DFT results

Calculations on hcp Y [#194] with revPBE yield a density of electronic states g(E) within roughly 0.2 eV on either side of the Fermi level of 2.026 states/eV per atom.
With PBE, we obtain for rock-salt RbBr [Fm-3m] a Voigt-Reuss-Hill Poisson ratio ν_VRH of 0.274, a longitudinal wave speed c_L in a polycrystal of 2.531 km/s, a transverse acoustic velocity v_T in polycrystalline form of 1.413 km/s and an elastic-constant Debye temperature T_D of 133.4 K. Experiment gives it a Poisson's ratio of 0.298 (rock salt, single crystal, 295 K, Hill average of single-crystal constants, ultrasonic pulse), a longitudinal speed of sound of 2.59 km/s (at 298 K), a transverse speed of sound of 1.37 km/s (B1, polycrystal) and a Debye temperature of 134 K (rocksalt, calorimetric, low-temperature limit).
With PBEsol, we obtain for SrZnAsF [#129] a K_0 of 60 GPa.
Calculations on MgBeSe2 [#156] with PBEsol (remark: without LO-TO splitting) yield an ω_max(Γ) of 508 cm-1.
Calculations on rock-salt CsBr [Fm-3m] with r2SCAN yield a theoretical smallest valence-to-conduction band gap at the same k-point of 4.898 eV. Measurements on CsBr (Pm-3m) find a band gap of 7.3 eV.
Calculations on Na2HgSe2 [#139] with PBE yield a CBM effective mass of 0.26 mₑ.
Calculations on RuSi [P63/mmc] with PBEsol (remark: doubtful) yield an average band velocity magnitude at E_F of 2.434 10⁵ m/s.
Calculations on LaSF [P4/nmm] (+3% biaxial strain in the (001) plane) with PBEsol yield a mean atomic volume of 19 Å3/atom. When unstrained LaSF (P4/nmm) is measured, the volume is 19.09 Å³/atom (diffraction).
With LDA, we obtain for Ru4Al3Si [Im-3m] a longitudinal wave speed c_L in a polycrystal of 7.056 km/s, a transverse acoustic velocity v_T in polycrystalline form of 3.896 km/s and an elastic-constant Debye temperature T_D of 554.9 K.
Calculations on ScInN2 [#156] (biaxially strained by +2.4% in the (0001) plane) with PBEsol yield a strain perpendicular to the (0001) plane of -4.072 %.
Calculations on Ru3OsSi4 [Im-3m] with PET-OMAD-S (machine-learned potential) yield a K_0 of 258 GPa.
With PBEsol, we obtain for B3 BeTe a K_0 of 60 GPa. In the lab, BeTe (F-43m) shows a bulk modulus of 66.8 GPa (zinc blende (B3), powder, 300 K).
With PET-MAD-S 1.6 (machine-learned potential), we obtain for TiTaRuAl [P4mm] a c44 of 77.14 GPa, a Voigt-Reuss-Hill Poisson ratio ν_VRH of 0.322, a longitudinal wave speed c_L in a polycrystal of 4.934 km/s, a transverse acoustic velocity v_T in polycrystalline form of 2.527 km/s and an elastic-constant Debye temperature T_D of 336.9 K.
With PBEsol, we obtain for hexagonal ZnS (at a pressure of 8 GPa) a K_0 of 113 GPa. As measured, ZnS (P63mc) at ambient pressure has a bulk modulus of 76 GPa (single crystal).
With PET-OMat-S (machine-learned potential), we obtain for MgAl2O4 spinel a longitudinal wave speed c_L in a polycrystal of 9.555 km/s, a transverse acoustic velocity v_T in polycrystalline form of 5.431 km/s and an elastic-constant Debye temperature T_D of 841.6 K. When MgAl2O4 (Fd-3m) is measured, the longitudinal speed of sound is 9.76 km/s (spinel, single crystal, 298 K, Hill average from single-crystal elastic constants), the transverse speed of sound is 5.49 km/s (spinel, 298 K, zero-pressure intercept of fit to high-pressure data, sideband fluorescence) and the Debye temperature is 862 K (300 K, from elastic constants).
With HSEsol, we obtain for wurtzite BeO [#186] a theoretical bandgap energy of 9.4 eV. In the lab, it shows a band gap of 10.6 eV.